According to r2SCAN+rVV10, Au₃SeF [R3m] has a heat of formation of -0.22 eV per atom.
According to r2SCAN+rVV10, Mg2NiP2 [Cmcm] has a heat of formation of -0.56 eV per atom.
At the r2SCAN level, Sc4BN5 [Ama2] shows a heat of formation of -1.94 eV per atom.
At the r2SCAN+U level, rutile MnO₂ shows a heat of formation of -1.84 eV per atom. When MnO2 (P42/mnm) is measured, the formation enthalpy is -1.8 eV/atom (298 K, Kubaschewski thermochemical tables).
According to r2SCAN+U, Ba₈Mn₃Os₄WO₂₄ [Pm3̄m] has a heat of formation of -2.38 eV per atom.
At the r2SCAN level, LiCa₃Ni₂N₃ [Cccm] shows a heat of formation of -0.76 eV per atom.
At the r2SCAN level, ZrW₂B₆ [R3̄m] shows a heat of formation of -0.56 eV per atom.
According to HSE06+D3, Ti₈Cu₃Te [C2/m] has a heat of formation of -0.19 eV per atom.
According to r2SCAN, LiNbO3-type MgGeO₃ has a heat of formation of -2.27 eV per atom. In the lab, MgGeO3 (phase not stated) shows a formation enthalpy of -1208.3 kJ/mol (298 K).
At the r2SCAN level, BaZr(BO₃)₂ [R3̄c] shows a heat of formation of -3.18 eV per atom.
At the r2SCAN level, NdCoSi [I4₁md] shows a heat of formation of -0.51 eV per atom.
According to r2SCAN, La₂CuMnAsO₂Te [P4/nmm] has a heat of formation of -2.14 eV per atom.
At the r2SCAN level, NiAl₃SiN₅ [P222₁] shows a heat of formation of -1.20 eV per atom.
At the r2SCAN+rVV10 level, Ba3ScInN4 [Pnna] shows a heat of formation of -0.93 eV per atom.
According to r2SCAN+rVV10, TiAuP [P3m1] has a heat of formation of -0.59 eV per atom.
According to r2SCAN, Lu₅ZrMnCo₉Si₂ [P3m1] has a heat of formation of -0.34 eV per atom.